Simulation summary

Crystal; Space group; Case; Functional; Cell volume per atom [A^3/atom]; experiment
Au5Sn; R32; -0.75% biaxial strain in the (0001) plane; DFT (PBE); 18.8; unstrained Au5Sn (R32): volume 17.88 Å³/atom (diffraction)
tetragonal PbTiO3; P4mm; -; PET-OMAD-S (machine-learned potential); 12.6; volume 12.66 Å³/atom (90 K, diffraction)